First-principles data

We ran PBEsol on L10 PdPt and found that its ΔE_mix vs. Fm-3m Pd and Fm-3m Pt is -27.68 meV/atom, its direction-averaged ωp is 7.393 eV, its in-plane Drude plasma frequency is 7.536 eV, its Drude plasma energy ħω_p along the c axis is 7.098 eV, its directionally averaged resistivity–mean free path product is 4.274 10⁻¹⁶ Ω m² and its ρλ figure of merit for basal-plane transport is 4.164 10⁻¹⁶ Ω m².

We ran PET-OMat-S (machine-learned potential) on the (10-10) surface of TiCrP (P-62m) (11.0 Å film) and found that its γ_surf is 2.36 J/m².

We ran PBEsol on a platinum atom occupying a cobalt lattice site (next to 6 Co, 1 Ge and 6 Si) in Co4GeSi3 (R3) (with 6.25% platinum) and found that its a-axis lattice constant is 6.283 Å, its c is 7.776 Å, its mean distance between the dopant and its 13 nearest neighbours is 2.614 Å and its ΔV/V (per-atom volumes) is 1.995 %.

We ran WC on the (100) facet of LaRh2As2 (lanthanum rhodium arsenide) (P4/nmm) (4.3 Å thick film) and found that its DOS near EF (about ±0.2 eV) is 0.897 states/eV per atom.

We ran PET-MAD-S 1.6 (machine-learned potential) on Ga2AsSb (Cm) and found that its average volume per atom is 25.8 Å3/atom.

We ran PBEsol on the (100) surface of MnFeNi2 (I-4m2) (7.0 Å film) (remark: not the ground state) and found that its work function φ is 4.71 eV.

When a neutral silicon-site vacancy (site 3 of 5) in GeSi5N8 (Pm) (28-atom supercell, referenced to the pure elements) is calculated with PBEsol, the E_form is 11.76 eV.

When intermetallic AlCu (R-3m) is calculated with PBEsol, the DOS near EF (about ±0.4 eV) is 0.317 states/eV per atom.

When a molybdenum atom occupying a titanium lattice site (site 2 of 4) in Ti6CN5 (P2/m) (1 of 12 replaced) is calculated with r²SCAN, the DOS near EF (about ±0.4 eV) is 0.381 states/eV per atom.

We ran PET-OMat-S (machine-learned potential) on the (001) facet of IrPd2NiGe2 (iridium palladium nickel germanide) (P-4m2) (19.3 Å thick film) and found that its γ_surf is 1.08 J/m².

We ran PBE on the (10-10) facet of delta′-niobium mononitride (P6_3/mmc) (5.1 Å thick film) (remark: doubtful: it includes the strain energy of another functional's geometry) and found that its γ_surf is 2.16 J/m².

We ran PBEsol on the (100) surface of AgAuPdSn (Pmn21) (9.4 Å film) and found that its DOS near EF (about ±0.2 eV) is 0.419 states/eV per atom.

We ran PBE on a zinc atom occupying a boron lattice site in BAlSb2 (P-4m2) (with 25% zinc) and found that its a-axis lattice constant is 4.131 Å, its c is 5.940 Å, its mean distance between the dopant and its 4 nearest neighbours is 2.586 Å and its ΔV/V (per-atom volumes) is 5.327 %.

We ran HSE03 on GaNbC2 (gallium niobium carbide) (P6_3mc) and found that its calculated widest band gap in the vicinity of the Fermi level is 0.700 eV and its calculated occupied-unoccupied gap is 0.700 eV.

When spinel copper cobalt sulfide is calculated with MACE-MPA-0 (machine-learned potential), the average volume per atom is 15.3 Å3/atom. Measurements on CuCo2S4 (Fd-3m) find a volume of 15.14 Å³/atom (diffraction).

We ran AM05 on a (100) film of VO2 (about 9 Å thick, with S for the outermost O) and found that its magnetic moment is 0.32 Bohr magnetons per atom.